MgZrMo3O12 (Pna21): theory against experiment

Volume: calculated: DFT (r2SCAN) 17.9 Å³/atom; hybrid DFT (HSE06) 18.17 Å³/atom; HSEsol 17.75 Å³/atom | expt.: 17.60 Å³/atom (298 K, diffraction)